RPBE run on NaNbSe2 in P6_3/mmc, compare: elements finished: bandgap computed using the RPBE functional = 0.51 eV
r²SCAN run on YCu2As2 in P-3m1 finished: calculated band gap = 0.00 eV
r2SCAN+U run on Sr2MnWO6 in P2_1/c finished: volume per atom = 13.0 Å³ per atom; vs experimental value: volume 12.92 Å³/atom (diffraction)
PBE run on KHf4S8 in F-43m finished: mass density = 5.14 g/cm3, ΔE vs. competing phases = 102 meV per atom, energy of cohesion = 5.38 eV per atom, DOS at the Fermi level = 0.32 per eV per atom
PBE run on CaCo2P2 in I4/mmm, spin polarisation off finished: volume per atom = 15.0 Å³ per atom
r²SCAN run on WIrB4 in Pmma finished: net magnetization = 0.00 μB per atom
r²SCAN run on NaCl-type LaP finished: B0 = 76 GPa; vs experimental value: bulk modulus 67 GPa
r²SCAN run on HfFeB3 in Cmcm finished: B0 = 219 GPa
r2SCAN+U run on VO2 in Cmcm finished: mass density = 2.51 g/cm3, ΔE vs. competing phases = 122 meV per atom; vs experimental value: VO2 (monoclinic, P21/c): density 4.65 g/cm³ (X-ray density)
r²SCAN run on Cs2AgLuCl6 in Fm-3m finished: net magnetization = 0.00 μB per atom
r²SCAN run on Mn5O4 in C222 finished: enthalpy of formation = -1.66 eV per atom
r2SCAN+U run on CaPbMn2O6 in Pmn2_1 finished: net magnetization = 0.61 μB per atom
r2SCAN+rVV10 run on Mg2CdAs2 in Cm finished: net magnetization = 0.00 μB per atom
r2SCAN+rVV10 run on In2Po2Te in Cc finished: G-modulus = 12 GPa, elastic modulus (E) = 31 GPa
HSE06 run on LiRuF6 in R-3 finished: calculated minimum vertical gap between the valence and conduction bands = 3.68 eV
PBE run on Sr2InSbO6 in P2_1/c finished: mass density = 6.08 g/cm3, ΔE vs. competing phases = -35 meV per atom, energy of cohesion = 4.83 eV per atom; vs experimental value: Sr2InSbO6 (cubic, Fm-3m): density 6.34 g/cm³
r2SCAN+rVV10 run on MgSn2F6 in C2 finished: volume per atom = 15.0 Å³ per atom
r2SCAN with spin-orbit coupling in second variation run on MnTcO3 in R-3 finished: r2SCAN orbital moment on the atom with the largest magnetic moment = 0.002 μ_B
HSEsol run on Au2S in Pn-3m finished: calculated band gap = 2.70 eV
PET-MAD, by classical dynamics at 300 K run on RbPbCl3 in P4/mbm, temperature: 800 finished: linear thermal expansion coefficient at 300 K from molecular dynamics with a universal interatomic potential = 52.1 ppm/K
optB86b-vdW run on TaNbS4 in Pm finished: net magnetization = 0.00 μB per atom
PBE run on Ta5Ge2C3 in R-3m finished: volume per atom = 13.7 Å³ per atom
HSE06 run on orthorhombic GeSe finished: calculated band gap = 1.16 eV; vs experimental value: band gap 1.08 eV (indirect)
r2SCAN+rVV10 run on B11C58N11 in Pm finished: calculated minimum vertical gap between the valence and conduction bands = 0.19 eV
HSEsol run on LiCd2AlS4 in Pm finished: calculated minimum vertical gap between the valence and conduction bands = 2.43 eV, mass density = 3.68 g/cm3, ΔE vs. competing phases = 52 meV per atom
r²SCAN run on Yb2NiH in Cmcm finished: volume per atom = 18.5 Å³ per atom
r2SCAN+U run on Ac2NiCrO6 in I4/m finished: net magnetization = 0.40 μB per atom
r2SCAN+rVV10 run on MnNi in C2/m finished: enthalpy of formation = -0.01 eV per atom
HSE06 run on Tl2HfI6 in P-3 finished: calculated minimum vertical gap between the valence and conduction bands = 2.82 eV
derived from the RPA on formation and cohesion (on PBEsol's orbitals) run on Li5In in C2/m finished: RPA formation energy per Li atom = -0.22 eV
a study of an altermagnet's splitting in HSE06 (with r2SCAN+rVV10's k-mesh correction) run on calcite-type FeBO3 in R-3c (remark: from a coarse k-mesh) finished: average altermagnetic spin splitting (HSE06) = 0.060 eV
r²SCAN run on SrScCl5 in I4/mmm finished: enthalpy of formation = -2.53 eV per atom